DFT results

AgNiP (space group P4/nmm)
functional: SCAN
cell volume per atom: 14.1 Å³/atom

SrRuNiO<sub>6</sub> (space group P312)
functional: HSE06
cell volume per atom: 12.8 Å³/atom

Pd2Te (space group P63/mmc)
functional: rev-vdW-DF2
cell volume per atom: 20.1 Å³/atom

Fe<sub>4</sub>Ir (space group I4/m), +3% uniaxial strain along [110]
functional: r2SCAN
cell volume per atom: 12.6 Å³/atom

Al<sub>7</sub>P<sub>2</sub>Bi<sub>3</sub>Sb<sub>2</sub> (space group R3m)
functional: LDA
cell volume per atom: 26.8 Å³/atom

CaIrNiP2 (space group I-4m2)
functional: MACE-MPA-0 (machine-learned potential)
cell volume per atom: 15.3 Å³/atom

SrZn<sub>2</sub>F<sub>6</sub> (space group C2/m), -1.2% biaxial strain in the (001) plane
functional: SevenNet-l3i5+D3(BJ) (machine-learned potential)
cell volume per atom: 14.9 Å³/atom

Cs2GeF6 (space group Fm-3m)
functional: PBEsol
cell volume per atom: 19.9 Å³/atom
measured: volume = 20.18 Å³/atom (diffraction)

Ag<sub>3</sub>InAl<sub>2</sub>Se<sub>6</sub> (space group I-4)
functional: r²SCAN+D3(BJ)
cell volume per atom: 25.3 Å³/atom

zinc telluride (ZnTe)
functional: r2SCAN
cell volume per atom: 28.6 Å³/atom
measured: volume = 28.08 Å³/atom (diffraction)

NaGeSb (space group P3m1)
functional: MACE-MPA-0 (machine-learned potential)
cell volume per atom: 27.4 Å³/atom

SrIn<sub>2</sub>I<sub>4</sub> (space group C2/m)
functional: LDA
cell volume per atom: 38.3 Å³/atom

NbVRu<sub>2</sub> (space group P4/mmm)
functional: HSE12s
cell volume per atom: 14.4 Å³/atom

TaNi<sub>3</sub> (space group Pm-3n)
functional: rev-vdW-DF2
cell volume per atom: 12.4 Å³/atom
measured: TaNi3 (Pmmn): volume = 12.34 Å³/atom (diffraction)

FrCsAt2 (space group P4/mmm)
functional: r2SCAN
cell volume per atom: 53.9 Å³/atom

Zr3GeO8 (space group P-43m)
functional: r2SCAN
cell volume per atom: 10.8 Å³/atom
measured: Zr3GeO8 (I-42m): volume = 10.91 Å³/atom (diffraction)

Sc<sub>6</sub>Sn<sub>2</sub>SiTe<sub>3</sub> (space group C2/m), at 2 GPa
functional: HSEsol+SOC
cell volume per atom: 23.4 Å³/atom

SrOsRuO<sub>6</sub> (space group P312)
functional: r2SCAN
cell volume per atom: 13.8 Å³/atom

MgPbCdSnTe<sub>4</sub> (space group P2/m)
functional: LDA
cell volume per atom: 28.9 Å³/atom

Mo<sub>2</sub>IrNi (space group Pmm2)
functional: r2SCAN
cell volume per atom: 13.9 Å³/atom

MgZn<sub>2</sub>In<sub>2</sub>O<sub>6</sub> (space group R3m), -2% biaxial strain in the (11-20) plane
functional: PBEsol
cell volume per atom: 12.5 Å³/atom

LaAuSe2 (space group Pnnm), -4.5% biaxial strain in the (010) plane
functional: PBEsol
cell volume per atom: 26.4 Å³/atom

BaSrS<sub>2</sub>O<sub>8</sub> (space group R-3), at 15 GPa
functional: vdW-DF-cx
cell volume per atom: 11.9 Å³/atom

rock-salt HfN (space group Fm-3m), -0.8% uniaxial strain along [111]
functional: PBEsol
cell volume per atom: 11.4 Å³/atom
measured: unstrained HfN (Fm-3m): volume = 11.53 Å³/atom (diffraction)

cubic potassium borohydride (space group F-43m)
functional: SevenNet-0+D3(BJ) (machine-learned potential)
cell volume per atom: 11.7 Å³/atom
measured: KBH4 (P42/nmc): volume = 12.01 Å³/atom (diffraction)

AgPbSeF (space group P4/nmm), -1.5% biaxial strain in the (001) plane
functional: N12
cell volume per atom: 19.6 Å³/atom

SrCaAuSb (space group I-4m2)
functional: SOGGA
cell volume per atom: 27.1 Å³/atom

LaPd<sub>4</sub>Zn (space group Cmmm)
functional: HSE06
cell volume per atom: 18.2 Å³/atom

CaPdSi (space group P4/nmm)
functional: PBEsol
cell volume per atom: 19.9 Å³/atom

In<sub>4</sub>Ga<sub>3</sub>P<sub>3</sub>As<sub>4</sub> (space group R3m), -1.5% uniaxial strain along [0001]
functional: HSE06
cell volume per atom: 24.7 Å³/atom

CaIn<sub>2</sub>Bi (space group C2/m)
functional: PBEsol
cell volume per atom: 27.0 Å³/atom

CaYPt<sub>2</sub> (space group Fm-3m)
functional: LDA
cell volume per atom: 19.7 Å³/atom